Computed values

LiFeO2 (Pmmn) was studied in r2SCAN meta-GGA, where its magnetization M equals 0.00 Bohr magnetons per atom.
Within DFT (PBEsol), CrH2 (Pnma) is found to have a magnetization M of 0.00 Bohr magnetons per atom.
NaFeO2 (I-42d) was studied in r2SCAN meta-GGA, where its maximum local magnetic moment equals 3.52 Bohr magnetons, its saturation magnetization equals 0.00 T and its energy by which FM order is favored over the best competing order equals -411 meV per magnetic atom. When NaFeO2 (R-3m) is measured, the saturation moment per atom is 1.25 μB (in a saturating field, pulsed-field magnetization to 25 T). When NaFeO2 (β, Pna21) is measured, the ordered moment is 4.2 μB (for Fe, 290 K).
Cs2BeSn4 (F-43m) was studied in HSE06 hybrid DFT, where its computed band gap Eg equals 1.08 eV.
AgBa2InO4 (P4/mmm) was studied in r2SCAN meta-GGA, where its crystallographic density Dx equals 6.27 g/cc, its E_hull (compound itself excluded from the hull) equals 15 meV per atom and its cohesion energy equals 4.64 eV atom⁻¹.
Within HSE06 hybrid DFT, MnPdF6 (Fm-3m) is found to have a formation energy per atom of -2.04 eV atom⁻¹.
RbSrBr3 (R3c) was studied in r2SCAN meta-GGA, where its magnetization M equals 0.00 Bohr magnetons per atom.
KMgNiF6 (P42/mmc) was studied in r2SCAN+U, where its crystallographic density Dx equals 3.30 g/cc and its E_hull (compound itself excluded from the hull) equals 87 meV per atom.